C22H10Cl4N2 (P-1): calculated and measured properties

### Volume
| source | value | notes |
|---|---|---|
| rVV10 | 12.05 Å³/atom | calculated |
| r2SCAN+rVV10 | 11.8 Å³/atom | calculated |
| PET-OMat-S+D3(BJ) (machine-learned potential) | 12.33 Å³/atom | calculated |
| HSE06+D3(BJ) | 12.29 Å³/atom | calculated |
| HSE06+D3 | 12.67 Å³/atom | calculated |
| PET-MAD-S 1.6+D3(BJ) (machine-learned potential) | 12.55 Å³/atom | calculated |
| r2SCAN+D3(BJ) | 12.13 Å³/atom | calculated |
| BEEF-vdW | 13.68 Å³/atom | calculated |
| experiment | 12.57 Å³/atom | 174 K, diffraction |